The neutral V_Ca defect in CaTiF6 (calcium hexafluorotitanate) (R-3, #148) (32 atoms/cell) was studied in DFT-HSE06, where its net μ_spin per cell equals 2 Bohr magnetons.
Within DFT-HSE06, a neutral Ga-on-Bi antisite in Ga2BiSbO8 (Cmmm) (48-atom cell) is found to have a calculated energy of the lowest unoccupied state relative to the highest occupied state of 1.433 eV, a net μ_spin per cell of 2 Bohr magnetons and a largest local magnetic moment (spin contribution) of 0.811 Bohr magnetons.
Within DFT-HSE06, the (010) surface of HfZr2N (Immm) (4.4 Å film) is found to have a DOS near E_F (about ±0.2 eV) of 0.478 states/eV per atom.
PbCdSTe (R3m, #160) was studied in PET-OMat-S (machine-learned potential), where its volume equals 27.7 Å³/atom.
YScIn2N4 (P21/m) was studied in DFT-r2SCAN, where its lattice parameter a equals 5.695 Å, its length of lattice vector b equals 3.323 Å and its length of lattice vector c equals 10.98 Å.
Within DFT-r2SCAN, the Nb_Ti defect in Zr2TiGeO8 (C222, #21) (1/4 substitution) is found to have a substitutional energy of 2.04 eV.
Within BEEF-vdW, the S_O defect (site 4 of 5) in pseudowollastonite-type strontium metasilicate (1/18 substitution) is found to have a calculated widest band gap in the vicinity of the Fermi level of 4.397 eV and a calculated energy of the lowest unoccupied state relative to the highest occupied state of 4.397 eV.
Within DFT-HSE06, a (010)-oriented surface of Rh2CoCu2Al5 (Amm2, #38) (thickness t = 8.3 Å) (remark: doubtful) is found to have a WF of 4.78 eV.
Within DFT-HSE06, a (100)-oriented surface of LaAgOSe (P4/nmm, #129) (thickness t = 8.2 Å) is found to have a calculated minimum direct band gap of 1.811 eV.
Within r2SCAN+SOC, the Y_La defect (6-fold site) in La4Ti3O12 (R-3, #148) (1/12 substitution) is found to have a calculated widest band gap in the vicinity of the Fermi level of 3.407 eV and a calculated energy of the lowest unoccupied state relative to the highest occupied state of 3.407 eV. In the lab, undoped La4Ti3O12 (R-3) shows a band gap of 3.95 eV (powder, diffuse reflectance onset).
A (11-20)-oriented surface of ZrTa2SiC4 (P3m1, #156) (thickness t = 5.0 Å) was studied in DFT-r2SCAN (remark: doubtful: it includes the strain energy of another functional's geometry), where its E_surf equals 1.83 J/m².
Within DFT-HSE06, orthorhombic beryllium silicon nitride (Pna21, #33) is found to have a lattice parameter a of 4.963 Å, a length of lattice vector b of 5.729 Å and a length of lattice vector c of 4.660 Å. When it is measured, a = 2.869, c = 4.668 Å (mean value; basic cell, superstructure ignored, on the paper's own axes).
The neutral V_Te defect (site 4 of 7) in Zr3TiSeTe7 (P3m1, #156) (36 atoms/cell) was studied in r2SCAN+D3(BJ)-ATM, where its DOS near E_F (about ±0.4 eV) equals 0.490 states/eV per atom.
A (100)-oriented surface of LaPdAgSn2 (P4/nmm, #129) (thickness t = 6.8 Å) was studied in DFT-PBEsol, where its DOS near E_F (about ±0.2 eV) equals 0.853 states/eV per atom.
A (010)-oriented surface of Pb2Cd2SnSe5 (R-3m, #166) (thickness t = 8.4 Å) was studied in DFT (LDA), where its electron affinity equals 4.05 eV.
A (110)-oriented surface of MgSc2Ni (P4/mmm, #123) (thickness t = 9.0 Å) was studied in DFT-PBEsol, where its WF equals 3.44 eV.
Cd2BiSbO6 (R3, #146) was studied in DFT (LDA), where its m_e* equals 1.01 m_0.
Within DFT-PBEsol, the neutral V_Ba defect in Ba2PbB6O12 (R-3, #148) (42-atom simulation cell, with respect to the elemental phases) is found to have an energy of formation of 7.80 eV.
CsNa2Bi (P-3m1, #164) was studied in DFT-r2SCAN, where its formation enthalpy equals -0.51 eV/atom.
A (010)-oriented surface of Sc5Bi (Cmmm, #65) (thickness t = 20.9 Å) was studied in MACE-MPA-0 (machine-learned potential), where its E_surf equals 1.41 J/m².
A (100)-oriented surface of Ta2CoSi2 (C2/m, #12) (thickness t = 8.4 Å) was studied in DFT-r2SCAN, where its WF equals 4.28 eV.
A neutral Ta vacancy in TaTi5C4Si2 (P-3m1) (48-atom cell, from the pure elements) was studied in r2SCAN+SOC, where its energy of formation equals 5.70 eV.
SnSO (Imma, #74) was studied in DFT (LDA), where its bulk modulus equals 61 GPa.
CrTiZrN3 (I4mm) was studied in PBEsol+DMFT, where its largest long-lived d-shell local moment in the paramagnetic state equals 2.610 Bohr magnetons and its instantaneous d-shell moment (maximum over sites) equals 2.986 Bohr magnetons.
The neutral V_Ta defect (next to 8 Ta) in Ti2Ta5 (I4/mmm, #139) (35 atoms/cell) was studied in DFT-r2SCAN, where its mean radial displacement of the defect's first coordination shell (positive outward) equals -0.141 Å and its maximum displacement of a host atom from its unrelaxed position equals 0.239 Å.
Within SOGGA, ordered Mg0.5Cd0.5S (Cm, #8) is found to have a m_e* of 0.20 m_0.
Mg3PdAu5Zn3 (Imm2, #44) was studied in DFT-HSE06 (remark: doubtful: the cell and its end members may not have kept one structure), where its excess enthalpy over a mechanical mixture of I4/mmm MgPd2Zn and I4/mmm MgAu2Zn equals 0.704 meV per atom.
W2OF8 (C2/m) was studied in DFT-HSE06, where its calculated widest band gap in the vicinity of the Fermi level equals 5.069 eV and its calculated energy of the lowest unoccupied state relative to the highest occupied state equals 1.066 eV.
Within DFT-r2SCAN, a neutral vanadium antisite on the Au site in Ag2AuVS4 (I-42m, #121) (32-atom simulation cell, with respect to the elemental phases) is found to have an energy of formation of -1.91 eV.
Within DFT-HSE06, a neutral Al vacancy (next to 4 P) in Ga3Al3P4As2 (Cm) (36-atom cell) (remark: doubtful: the moment doesn't fit the electron count, so bands are partly filled on this k-mesh) is found to have a calculated widest band gap in the vicinity of the Fermi level of 1.467 eV, a calculated energy of the lowest unoccupied state relative to the highest occupied state of 0.000 eV, a net μ_spin per cell of 1.5 Bohr magnetons and a largest local magnetic moment (spin contribution) of 0.308 Bohr magnetons.
Bi substituting for Ca in CsCaHF2 (P4/mmm) (1 in 6) was studied in DFT-HSE06, where its calculated energy of the lowest unoccupied state relative to the highest occupied state equals 1.696 eV, its net μ_spin per cell equals 1 Bohr magnetons and its largest local magnetic moment (spin contribution) equals 0.191 Bohr magnetons.
MgTiZn (P4/nmm) was studied in DFT-r2SCAN, where its formation enthalpy equals -0.12 eV/atom.